Simulation summary

At the r²SCAN + spin-orbit coupling level, SnP2O3Cl8 in P-1, #2 shows a valence-band spin-splitting energy of 0.00 meV, a linear spin-splitting coefficient for holes of 0.00 eV Å, an energy separation of the spin-split conduction bands of 0.00 meV and a k-linear conduction-band spin-splitting coefficient of 0.00 eV Å. At the r²SCAN level, the barium gold silicide BaAu4Si in Cmcm, #63 shows a volume of 22.6 A^3/atom. At the r²SCAN level, intermetallic TiV2Mn3 in P4/mmm, #123 shows an average Bader volume of Ti of 10.6 Å^3, an average Bader volume of V of 11.4 Å^3 and an average Bader volume of Mn of 15.5 Å^3. At the r²SCAN level, Ag3Bi3TiS8 in R-3m shows an energy above the convex hull of 30 meV atom⁻¹, an atomization energy per atom of 3.44 eV per atom, a crystallographic density Dx of 6.09 g/cm3 and a spin-orbit-corrected formation energy per atom of -0.463 eV per atom. In the lab, Ni3B (Pnma) shows a volume of 9.48 Å³/atom (293 K, diffraction). At the r²SCAN level, the nickel boride Ni3B in I-4, #82 shows a volume of 9.1 A^3/atom. At the r²SCAN level, intermetallic YAu4Sn in P6/mmm, #191 shows a 400–700 nm absorption cross section per volume of a sphere in water in the small-particle limit of 22 μm²/μm³ and a 700–1350 nm absorption cross section per volume of a sphere in water in the small-particle limit of 3.1 μm²/μm³. At the r²SCAN+rVV10 level, the lanthanum gallium telluride La3GaTe2 in Fddd, #70 shows a heat of formation of -1.45 eV per atom. At the r²SCAN+rVV10 level, the cesium magnesium uranium sulfide Cs2MgU2S6 in C2/m, #12 shows a magnitude of the Mg quadrupole coupling constant of 1.74 MHz and a highest Mg NQR frequency of 0.489 MHz. According to r²SCAN, intermetallic Ti2Mo13 in P-1, #2 has a mean atoms-in-molecules (AIM) charge on Ti of 1.20 e and a mean atoms-in-molecules (AIM) charge on Mo of -0.18 e. According to r²SCAN, the calcium tantalum niobium oxide CaTaNb2O8 in Cmmm, #65 has a volume of 12.4 A^3/atom. At the r²SCAN level, intermetallic BaMg2IrGa in P4/mmm, #123 shows a shear modulus of 32.0 GPa, a Young's modulus (Y) of 81.8 GPa, a Poisson ratio (ν) of 0.28, a crystallographic density Dx of 5.91 g/cm3, a bulk modulus −V(∂P/∂V) of 60.8 GPa and a universal anisotropy index A^U of 4.1. At the r²SCAN level, CsCu(SO4)2 in P-1, #2 shows a dNN(S–O) of 1.45 Å, a dNN(Cu–O) of 1.84 Å and a dNN(Cs–O) of 3.12 Å. According to r²SCAN, Ba2AgAu3Zn4 in P-4m2 has a mean atoms-in-molecules (AIM) charge on Ba of 1.32 e, a mean atoms-in-molecules (AIM) charge on Ag of -0.43 e, a mean atoms-in-molecules (AIM) charge on Au of -1.02 e and a mean atoms-in-molecules (AIM) charge on Zn of 0.22 e. At the r²SCAN shifted to the HSE06 gap + spin-orbit coupling level, Zr2At3Br3 in P-62m, #189 shows a direct absorption onset at α = 10 μm⁻¹ of 1.33 eV, a direct optical absorption coefficient α at λ = 589 nm of 24 per μm and a limiting efficiency of a 0.5-micrometre-thick solar cell based on the direct absorption spectrum of 19.2 %. At the HSE level, EuIn2Se2S2 in Cccm, #66 shows a calculated bandgap energy of 1.75 eV. At the r²SCAN+rVV10 level, the sodium americium selenide NaAm5Se8 in I-4, #82 shows a Js of 1.03 T and a P(EF) of 100 %.